Computed values

Calculations on an interstitial oxygen atom in MoPt3Si4 (Pnma) with DFT-PBEsol yield a binding energy of one added O atom of 0.67 eV, a volume that one added O atom takes up of 10.5 Å³ and a change of the cell's net moment with one O atom added of 0.00 μB. With r2SCAN+rVV10, we obtain for Ba3ZnGe2 (P21/c) a shear modulus of 9 GPa and a Young's modulus of 24 GPa. Calculations on the (130) face of Y3IrO (Cmcm) with r2SCAN+rVV10 yield a work function of 3.39 eV. Calculations on the (10-2) face of K2Cd2O3 (P21/c) with DFT-r2SCAN yield a surface energy of 0.48 J/m2. With DFT-r2SCAN, we obtain for BaRh (Cmcm) a density of 6.56 g/cm³, an energy above competing phases of 8 meV/atom, a cohesive energy of 3.94 eV/atom and a states at Fermi level of 0.62 per eV per atom. Calculations on the (112) surface of Rh2Si (Pnma) with DFT-r2SCAN yield a work function of 4.70 eV. With r2SCAN+rVV10, we obtain for Ca5Ge2N6 (C2/c) a magnetic moment of 0.00 μB/atom. Calculations on the (100) face of Ni5Rh4 (I4/mmm) with DFT-r2SCAN yield a surface energy of 2.37 J/m2. With DFT-r2SCAN, we obtain for the (11-3) face of CuMg2IrO6 (P21/c) a surface energy of 1.21 J/m2. With DFT (LDA), we obtain for Ta4N5 (I4/m) a formation energy of -1.48 eV/atom. With DFT-r2SCAN, we obtain for the (210) surface of RhZn (Pm-3m) a surface energy of 2.10 J/m2. With DFT-r2SCAN, we obtain for PaNi4Pt (F-43m) a magnetic moment of 0.14 μB/atom. With DFT-r2SCAN, we obtain for Sr24Hf3WO32 (P4/mmm) a density of 5.34 g/cm³, an energy above competing phases of 54 meV/atom and a cohesive energy of 5.76 eV/atom. With DFT-r2SCAN, we obtain for Hf5ZrN6 (C2/m) a volume of 11.7 Å³/atom. With HSE06+D3, we obtain for chalcopyrite CdGeP2 (I-42d) a volume of 21.6 Å³/atom. Experimentally, CdGeP2 (I-42d) has a volume of 22.15 Å³/atom (diffraction). Calculations on the (0001) face of Pt2Bi3Te (P-3m1) (slab: large) with DFT-r2SCAN yield an adsorption energy of S by r2SCAN of 0.27 eV. With DFT-r2SCAN, we obtain for Nb7Si8PO32 (Fmm2) (remark: the magnetic order is undecided) a magnetic moment of 0.04 μB/atom. With DD-r2SCANH with spin-orbit coupling, we obtain for MgZn2S3 (Cmc21) an excess of the least direct gap over the band gap by DD-r2SCANH of 0.00 eV. With r2SCAN with spin-orbit coupling, we obtain for telluronevskite (Bi3TeSe2) (temperature: 300, doping: 20) a conductivity mass with 10²⁰ electrons per cm³ at 300 K of 0.26 mₑ, a peak power factor with electrons at 300 K for 10 fs of 9.8 μW/(cm K²), a peak power factor with electrons at 300 K for 10 fs along the best axis of 13.0 μW/(cm K²), a conductivity mass with 10²⁰ holes per cm³ at 300 K of 0.33 mₑ, a peak power factor with holes at 300 K for 10 fs of 10.7 μW/(cm K²) and a peak power factor with holes at 300 K for 10 fs along the best axis of 15.9 μW/(cm K²). Calculations on SrPtGe2 (Immm) with DFT-r2SCAN yield a volume of 21.1 Å³/atom. Calculations on Li2CdSiTe4 (I-4) with r2SCAN+rVV10 yield a volume of 30.6 Å³/atom. Calculations on the (001) face of LiNdGeO4 (Pbcn) with DFT-r2SCAN (remark: 4f levels left out) yield an ionization potential of 7.35 eV. With r2SCAN+rVV10, we obtain for the (001) surface of La2Ni2Ag (Immm) (no spin) a surface energy of 1.26 J/m2. With DFT-r2SCAN, we obtain for Zr6ZnTe2 (P-62m) a shear modulus of 55 GPa and a Young's modulus of 143 GPa.